First-principles data

Crystal; Space group; Case; experiment; Theory; Remark; Average volume per atom [Å^3/atom]
copper; -; -; volume 11.50 Å³/atom (diffraction); SCAN; -; 11
chalcopyrite silver indium disulfide; -; -; volume 24.16 Å³/atom (diffraction); DFT (PBEsol); -; 24
w-boron nitride; P63mc; at 3 gigapascals; BN (F-43m) at ambient pressure: volume 5.91 Å³/atom (diffraction); r2SCAN+D3(BJ); -; 6
BaMg2Sb2; P-3m1; +0.8% equibiaxial strain in (0001); unstrained BaMg2Sb2 (P-3m1): volume 31.92 Å³/atom (diffraction); PET-OMAD-S+D3(BJ) (machine-learned potential); -; 30
2H-carborundum; P63mc; +1.2% axial strain in the [0001] direction; unstrained SiC (P63mc): volume 10.34 Å³/atom (diffraction); PET-MAD-S 1.6 (machine-learned potential); -; 10
SnSi3; P-4m2; -0.8% axial strain in the [100] direction; -; r2SCAN meta-GGA; -; 23
MgGeN2; P3m1; -; -; DFT-LDA; -; 12
β-PdCu; -; +1% axial strain in the [110] direction; unstrained PdCu (Pm-3m): volume 13.34 Å³/atom (diffraction); MACE-MPA-0 (machine-learned potential); -; 14
TaTiC2; P4/mmm; -; -; DFT (PBE); -; 11
rock-salt sodium fluoride; Fm-3m; -; volume 12.44 Å³/atom (303 K, diffraction); DFT (PBEsol); -; 12
cadmium(II) telluride; -; +1.2% equibiaxial strain in (001); unstrained CdTe (F-43m): volume 34.01 Å³/atom (diffraction); Stillinger-Weber (force field); -; 34
TaWGe4; P4/mmm; -; -; r2SCAN meta-GGA; -; 16
BeZn2S3; P3m1; -; -; DFT (PBEsol); -; 18
antiperovskite Sc3InC; Pm-3m; -; -; DFT-LDA; -; 18
RuO2; P42/mnm; -; volume 10.46 Å³/atom (diffraction); DFT (PBEsol); -; 10
hcp elemental rubidium; -; -; Rb (Im-3m): volume 88.14 Å³/atom (77 K, diffraction); SevenNet-0 (machine-learned potential); doubtful: the result may have an error that comes from the set-up or the analysis; 91